Computed values

Crystal	Symmetry	Case	experiment	Theory	Remark	Result
B2 TiCu	Pm-3m	started as P4/mmm	TiCu (P4/mmm): volume = 14.08 Å³/atom (diffraction)	EAM (force field)	-	volume 14.7 Å³/atom
14H-silicon carbide	-	[1-100] axis strained uniaxially by +0.8%	unstrained SiC (4H, P63mc): band gap = 3.26 eV (indirect)	r2SCAN	-	calculated band gap 2.13 eV
ScTeCl	-	2D slab, uniaxial strain εxx = +1%, x ∥ shortest lattice vector	-	LDA	-	calculated smallest direct gap 2.014 eV
monoclinic sodium carbonate	-	+1.5% isotropic strain within the (001) plane	unstrained Na2CO3 (C2/m): volume = 11.52 Å³/atom (diffraction)	r2SCAN	-	volume 11.4 Å³/atom
BaHg2Si2Se7	Pc	+2% biaxial strain in the (001) plane	-	PBEsol	-	calculated band gap 1.05 eV
ordered Ta₀.₅Nb₀.₅N	#156	-	-	LDA	-	lattice constant a 3.125 Å; lattice constant c 5.983 Å; density 9.906 g/cm³; mean distance to the nearest neighbour 1.964 Å
RuPbO₃	#221	-	-	PBEsol	-	net magnetic moment 0.24 μB/atom
Cu6GaBi	P-6m2	-	-	LAK	-	density of states within about 0.2 eV of the Fermi level 0.288 states/eV per atom
ordered Hf₀.₅Zr₀.₅N	#187	-	-	revTPSS	doubtful	mean Fermi velocity 4.764 10⁵ m/s
CuAlF4	R-3m	-	-	PBE	-	volume 11.0 Å³/atom
PbSnSi₆	#160	-	-	GFN1-xTB (tight binding)	without LO-TO splitting	highest zone-center phonon frequency 440 cm-1
Hf₃ZrSi₂Ge₂	#25	-	-	optB88-vdW	doubtful: it includes the strain energy of another functional's geometry	formation energy -0.43 eV/atom
Si3C2Ge	Cmc21	at 4 GPa	-	GFN1-xTB (tight binding)	doubtful: it relaxed to a cell whose proportions differ from the given one's by over 8%	volume 14.6 Å³/atom
Pd₅Ba	#191	-	-	PBEsol	-	volume 18.7 Å³/atom
Ag₃TlSe₂	#12	-	-	r2SCAN	-	calculated smallest direct gap 0.741 eV
AlVO₃	#161	ferromagnetic (0001) sheets with alternating magnetization	-	PBE	-	largest spin moment on one atom 1.402 μB; energy relative to the ferromagnetic start 103.4 meV per V atom